According to HSE, RuTeSe (space group P2<sub>1</sub>3) has a computed bandgap energy of 1.20 eV. At the r²SCAN level, ErTaO4 (space group C2/c) (remark: 4f levels left out) shows a computed bandgap energy of 4.66 eV. According to r²SCAN, Pt<sub>5</sub>Fe<sub>4</sub>W (space group P4/mmm) has a computed bandgap energy of 0.00 eV. According to HSE, Ti<sub>2</sub>CBr<sub>2</sub> (space group R-3m) has a computed bandgap energy of 0.00 eV. At the r²SCAN level, Sn<sub>2</sub>AlLa<sub>9</sub> (space group P4/mmm) shows a computed bandgap energy of 0.00 eV. According to r²SCAN, Cs<sub>3</sub>B<sub>12</sub>H<sub>12</sub>Cl (space group R-3m) has a computed bandgap energy of 5.62 eV. According to r²SCAN, EuSiTeO6 (space group P312) has a computed bandgap energy of 0.00 eV. According to HSE, Pu<sub>3</sub>BaRb<sub>4</sub>O<sub>12</sub> (space group Im-3m) has a computed bandgap energy of 1.93 eV. According to HSE, CoTi<sub>4</sub>P<sub>6</sub>O<sub>24</sub> (space group R-3) has a computed bandgap energy of 4.33 eV. According to HSE, Pd4Au3Sb (space group I4/mmm) has a computed bandgap energy of 0.00 eV. According to HSE, V<sub>2</sub>MnTe<sub>6</sub> (space group C2/m) has a computed bandgap energy of 0.00 eV. At the r2SCAN+rVV10 level, C<sub>17</sub>H<sub>14</sub>N<sub>2</sub>O<sub>2</sub> (space group P-1) shows a computed bandgap energy of 2.63 eV. According to HSE, Ba6RhS2I3 (space group C2/m) has a computed bandgap energy of 0.00 eV. According to HSE, MnLa<sub>2</sub>RaS<sub>5</sub> (space group I4/mcm) has a computed bandgap energy of 2.24 eV. At the r²SCAN level, AuVTi<sub>2</sub> (space group P4/mmm) shows a computed bandgap energy of 0.00 eV. According to HSE, Mg<sub>2</sub>Li<sub>3</sub>BrO<sub>6</sub> (space group C2/m) has a computed bandgap energy of 3.44 eV. At the HSE level, Y4Te7 (space group P-42m) shows a computed bandgap energy of 0.00 eV. According to r2SCAN+rVV10, KHSe<sub>3</sub> (space group P-1) has a computed bandgap energy of 1.18 eV. According to HSE, RuBaF<sub>6</sub> (space group R-3m) has a computed bandgap energy of 2.49 eV. At the HSE level, K3Er2ScSe6 (space group C2/m) (remark: 4f levels left out) shows a computed bandgap energy of 2.56 eV. According to r²SCAN, In<sub>7</sub>Pt<sub>2</sub>Pu (space group I4/mmm) has a computed bandgap energy of 0.00 eV. Measurements on it find a band gap of 0 eV (a metal, no gap). At the HSE level, Cs2AgHgCl6 (space group I4/mmm) shows a computed bandgap energy of 0.87 eV. According to HSE, NiSbO2 (space group R-3m) has a computed bandgap energy of 0.00 eV. At the r²SCAN level, Zr3Ni2Pd2Sb4 (space group Pm) shows a computed bandgap energy of 0.00 eV. At the HSE level, MnCaCsBr<sub>5</sub> (space group C2/c) shows a computed bandgap energy of 5.30 eV. At the r²SCAN level, Ru<sub>5</sub>La<sub>2</sub>B<sub>4</sub> (space group Fmmm) shows a computed bandgap energy of 0.00 eV. At the r²SCAN level, Zr<sub>2</sub>Hf<sub>3</sub>Sc<sub>4</sub> (space group P3m1) shows a computed bandgap energy of 0.00 eV. At the HSE level, Cr<sub>2</sub>KF<sub>12</sub> (space group P-1) shows a computed bandgap energy of 0.00 eV. According to HSE, C<sub>20</sub>H<sub>20</sub>AgF<sub>6</sub>N<sub>4</sub>Sb (space group I-4) has a computed bandgap energy of 4.07 eV. At the r²SCAN level, ScHf3Ni2 (space group Pmc21) shows a computed bandgap energy of 0.00 eV. At the HSE level, PbBiO2Br (space group Cmcm) shows a computed bandgap energy of 2.87 eV. In experiments on PbBiO2Br (I4/mmm), the band gap is 2.47 eV. According to HSE, KNaMg2Cl6 (space group C2/c) has a computed bandgap energy of 6.06 eV.